Simulation summary

1. Al4Te2SeS [P3m1]: GW (G0W0 from PBEsol) theoretical smallest direct gap 2.162 eV
2. ordered Zn0.5Hg0.5Br2, nanosheet, biaxial in-plane strain ε = +1.2%: PBE+D4 theoretical smallest direct gap 2.052 eV
3. alpha-quartz SiO2 [P3221], +1% biaxial strain in the (0001) plane: GW (G0W0 from PBE) theoretical smallest direct gap 9.167 eV [measured: unstrained SiO2 (P42/mnm): optical gap 8.75 eV (single crystal, 290 K, optical absorption threshold)]
4. Zn2SiO4 phase II, under biaxial strain of +1.5% in the (001) plane, other dimensions fixed: HSE06@PBE theoretical smallest direct gap 4.587 eV [measured: unstrained Zn2SiO4 (willemite, R-3): band gap 5.4 eV]
5. wurtzite AlP: GGA-PBEsol theoretical smallest direct gap 2.266 eV [measured: AlP (cubic, F-43m): smallest direct gap 3.6 eV (4.2 K, at Γ point)]
6. orthorhombic SnO [Pmn2_1], +5.4% [001]/[100] shear strain: HSE06@PBE theoretical smallest direct gap 2.554 eV [measured: unstrained SnO (P4/nmm): smallest direct gap 2.27 eV]
7. BPO4 [P21], at 15 GPa: PBE0 theoretical smallest direct gap 10.19 eV
8. 2H-SiC [P63mc]: GW (G0W0 from PBE) theoretical smallest direct gap 4.961 eV [measured: SiC (cubic, F-43m): smallest direct gap 6.0 eV (300 K)]
9. trigonal Pb2MgSe2Te [P-3m1], +0.8% uniaxial strain parallel to [0001]: HSE06@PBE theoretical smallest direct gap 1.254 eV
10. rhombohedral ordered Mg0.5Zn0.5O [R3m], (0001)-plane biaxial strain: -3%: HSE06@PBE theoretical smallest direct gap 3.397 eV [measured: Mg0.5Zn0.5O (alloy, P63mc): band gap 4.5 eV (film)]
11. cubic ordered Sn0.25Si0.75C [P-43m], under an applied pressure of 8 GPa: HSE06@PBE theoretical smallest direct gap 2.576 eV
12. GaAs, under an applied pressure of 3 GPa: GW (G0W0 from PBE) theoretical smallest direct gap 1.562 eV [measured: GaAs (sphalerite, F-43m) at ambient pressure: band gap 1.43 eV (at Γ)]
13. tetragonal BaPbZr2O6 [P4/mmm]: HSE theoretical smallest direct gap 4.745 eV
14. trigonal ordered Sc0.5In0.5N [P3m1]: GW (G0W0 from PBE) theoretical smallest direct gap 2.162 eV
15. trigonal ordered Ge0.0625Si0.9375 [P3m1]: RPBE theoretical smallest direct gap 0.994 eV
16. monoclinic YGa2AlN4 [Pm], under biaxial strain of -2.4% in the (001) plane, other dimensions fixed: GLLB-SC theoretical smallest direct gap 3.862 eV
17. hexagonal TiO2 [P6_222], +3% [1-100]/[11-20] shear strain: HSE theoretical smallest direct gap 5.154 eV [measured: unstrained TiO2 (anatase, I41/amd): smallest direct gap 3.98 eV (experiment quoted from earlier work)]
18. Al2PAs [R3m]: mBJ theoretical smallest direct gap 2.848 eV
19. trigonal PbCdSe2 [P3m1]: GGA-PBE theoretical smallest direct gap 1.723 eV
20. rhombohedral InGaO3 [R32]: PBE0@PBE theoretical smallest direct gap 3.726 eV [measured: InGaO3 (β-Ga2O3 type, C2/m): band gap 3.3 eV (approximate)]
21. orthorhombic Ga2AlSb3 [Imm2]: HSE06@PBE theoretical smallest direct gap 1.138 eV
22. BaAl2ZrO6 [R32]: DFT-LDA theoretical smallest direct gap 3.092 eV
23. monoclinic NaBiTi2O6 [C2/m]: DFT-LDA theoretical smallest direct gap 2.801 eV [measured: Bi0.5Na0.5TiO3 (rhombohedral perovskite, R3c): band gap 3.07 eV (powder, UV-vis absorption)]
24. cubic AlB3P4 [P-43m], +1.5% axial strain along [111] at fixed cross-section: B3PW91 theoretical smallest direct gap 2.202 eV
25. rhombohedral RbNaO8Cl2 [R3m]: optB86b-vdW theoretical smallest direct gap 4.418 eV
26. wurtzite AlSb [P6_3mc]: GW (G0W0 from PBE) theoretical smallest direct gap 1.550 eV [measured: AlSb (F-43m): smallest direct gap 2.22 eV (300 K)]
27. trigonal ScInGa2O6 [P-3m1]: GGA-PBE theoretical smallest direct gap 2.110 eV
28. monoclinic Al2Ga2P2AsSb [Cm]: GGA-PBEsol theoretical smallest direct gap 0.505 eV
29. BAlN2 [C2]: r²SCAN theoretical smallest direct gap 3.205 eV
30. monoclinic ordered Ge0.5Si0.5O2 [P2], -1.5% uniaxial strain parallel to [001]: HSE06@PBE theoretical smallest direct gap 6.417 eV
31. tetragonal perovskite KNbO3: B3PW91 theoretical smallest direct gap 4.087 eV
32. CdI2-type SnSe2, -2.25% axial strain along [1-100] at fixed cross-section: HSE06@PBE theoretical smallest direct gap 1.681 eV [measured: unstrained SnSe2 (P-3m1): smallest direct gap 1.62 eV (optical measurement)]